First-principles data

compound  symmetry  case  theory  calculated E$_g$ (direct) [eV]  observed
CaMgH$_4$  P2$_1$/m, No. 11  -  HSE06@PBE  4.266  -
SnBiSbTe$_4$  R3m, No. 160  -  HSE06  0.487  -
Ba$_2$ZnO$_3$  C2/c, No. 15  (001) face, 6.2 Å film  revTPSS  2.431  -
ordered Cd$_{0.5}$Zn$_{0.5}$Se  P3m1, No. 156  (11$\bar{2}$0) face, 4.1 Å film  PBEsol  2.402  bulk Cd0.5Zn0.5Se (alloy, F-43m): band gap 2.1 eV (experimental value quoted from Adachi's 2009 compilation)
Ge$_5$Si  P3m1, No. 156  (11$\bar{2}$0) face, 6.1 Å film, hydrogen-capped  HSE06  2.176  -
WSeTe  R3m, No. 160  sheet, 2 layers  PBE0@PBE  2.085  -
InAl3As4  Cm  (010) surface, 4.1 Å film  HSE06@PBE  2.678  -
ordered SnSe$_{0.5}$S$_{1.5}$  P$\bar{3}$m1, No. 164  sheet, 2 layers  PBE0@PBE  2.655  -
tetragonal hafnium oxide  -  (100) face, 10.8 Å film  HSE06@PBE  5.541  bulk HfO2 (monoclinic, P21/c): smallest direct gap 5.61 eV (powder, 300 K, diffuse reflectance)
RbCuTe  P4/nmm, No. 129  (100) face, 11.8 Å film  HSEsol  1.442  -
tetragonal barium tetrafluorostannate  -  sheet, 2 layers  PBE0@PBE  5.167  -
WMoS4  Pm  sheet, 1 layer  PBE  1.791  bulk WMoS4 (alloy, P63/mmc): smallest direct gap 1.85 eV (photoluminescence)